Simulation summary

Crystal, Symmetry, Case, Theory, Computed bandgap [eV], lab value
RuNbN2, "P-3m1, #164", in the TaNbN2 lattice, LDA, 0.00, -
KYS2, R-3m, -0.75% biaxial strain in the (0001) plane, HSE06@PBE, 3.30, "KYS2 (R-3m): band gap = 4.01 eV (doped, band edge in photoluminescence excitation)"